When NaPbLaSnP$_4$S$_{12}$ (P1) is calculated with SCAN, the atomic volume is 23.1 A^3/atom. We ran r2SCAN+rVV10 on Pd3P4S2 (Pbca) and found that its atomic volume is 17.6 A^3/atom. When LaPa7O19 (P-6c2) is calculated with r²SCAN, the atomic volume is 15.8 A^3/atom. We ran r2SCAN+rVV10 on Sb$_2$TeSe$_2$ (P$\bar{3}$m1) and found that its atomic volume is 29.6 A^3/atom. In the lab, Sb2TeSe2 (R3m) shows a volume of 28.79 Å³/atom (diffraction). We ran HSE06 on Zn$_2$ThAcSiAsO$_2$ (P4mm) and found that its atomic volume is 18.6 A^3/atom. When HfCa$_4$N$_4$ (Cmcm) is calculated with r²SCAN, the atomic volume is 17.0 A^3/atom. When Na2AgAl4Si2 (I4/mmm) is calculated with r²SCAN, the atomic volume is 19.8 A^3/atom. We ran r²SCAN on NiCoB (Fmmm) and found that its atomic volume is 8.6 A^3/atom.